Simulation summary

SevenNet-0 (machine-learned potential) run on Ba₂PbSn₃O₉ (P4/mmm) (remark: without LO-TO splitting) finished: highest zone-center phonon = 682 cm⁻¹
PET-MAD-S 1.6 (machine-learned potential) run on Pb₄S₂SeTe (P2/m) (remark: without LO-TO splitting) finished: highest zone-center phonon = 175 cm⁻¹
r2SCAN run on YScGaN3 (P3m1), on the lattice of YScInN3 (remark: without LO-TO splitting) finished: highest zone-center phonon = 570 cm⁻¹
PBE run on VSnO₄ (Pnc2) (remark: without LO-TO splitting) finished: highest zone-center phonon = 643 cm⁻¹
rVV10 run on 2H-tungsten disulphide (remark: without LO-TO splitting) finished: highest zone-center phonon = 418 cm⁻¹; vs experimental value: highest zone-centre phonon 438.3 cm⁻¹ (powder, 300 K, infrared reflectance)
PBEsol run on GaAl₄P₅ (Imm2) (remark: without LO-TO splitting) finished: highest zone-center phonon = 447 cm⁻¹
CHGNet 0.3.0 (machine-learned potential) run on PbSnTe₂ (Pmm2) (remark: without LO-TO splitting) finished: highest zone-center phonon = 66 cm⁻¹; vs experimental value: Pb0.5Sn0.5Te (alloy, cubic rocksalt, Fm-3m): highest zone-centre phonon 41.13 cm⁻¹ (300 K, inelastic neutron scattering)
MACE-MPA-0 (machine-learned potential) run on WMoO₆ (P4mm), +1.6% [100] uniaxial strain, lateral dimensions fixed (remark: without LO-TO splitting) finished: highest zone-center phonon = 933 cm⁻¹